| Compound | Space group | System | Method | Remark | Result | measured |
|---|---|---|---|---|---|---|
| InAlSe3 | R3c | - | r2SCAN meta-GGA | - | compression modulus 73 GPa | - |
| CaTiPt$_2$Ge | I$\bar{4}$m2 | - | HSE06 hybrid DFT | - | heat of formation -0.90 eV atom⁻¹ | - |
| TaAg$_2$Cu$_3$ | P4mm | - | HSE06 hybrid DFT | - | heat of formation 0.16 eV atom⁻¹ | - |
| LaYNb$_2$O$_8$ | I$\bar{4}$ | - | HSE06 hybrid DFT | doubtful: the cell and its end members may not have kept one structure | ΔE$_{mix}$ vs. I41/a YNbO$_4$ and I41/a LaNbO$_4$ 14.29 meV per atom | - |
| CaF2 | Fm-3m | +3% biaxial strain in the (110) plane | PET-OMat-S (machine-learned potential) | - | average volume per atom 14.5 Å^3/atom | unstrained CaF2 (Fm-3m): volume = 13.59 Å³/atom (298 K, diffraction) |
| Ca$_3$GeO$_5$ | P$\bar{4}$3m | on the lattice of Sr3GeO5 | DFT (PBEsol) | - | calculated E$_g$ (direct) 2.259 eV | - |
| NaMg$_2$AlS$_4$ | I$\bar{4}$2m | - | r2SCAN+D3(BJ) | - | calculated E$_g$ (direct) 4.180 eV | - |
| Sr$_2$SSe | R3m | - | BLYP | - | average volume per atom 31.1 Å^3/atom | - |
| NaPtPS4 | I4/mcm | - | HSE06 hybrid DFT | - | elastic modulus C$_{33}$ 160.9 GPa; elastic modulus C$_{44}$ 8.99 GPa; highest Γ-point phonon frequency of the simulation cell 603.7 1/cm; isotropic Poisson ratio (VRH) 0.264; longitudinal acoustic velocity (polycrystalline average) 3.225 km s⁻¹; polycrystalline transverse sound velocity 1.826 km s⁻¹ | - |
| K$_2$LiTlI$_4$ | P2/m | - | r2SCAN meta-GGA | - | average volume per atom 40.5 Å^3/atom | - |
| Zr$_2$S$_3$Te | P3m1 | - | rVV10 | - | crystal density 4.429 g/cm^3; average nearest-neighbor distance 2.645 Å; cell parameter a 3.774 Å; c 12.35 Å; Zr-site bond length averaged over the 6 nearest neighbours 2.679 Å | - |
| BaAuO2 | C2/m | - | r2SCAN meta-GGA | - | calculated E$_g$ (direct) 1.796 eV | - |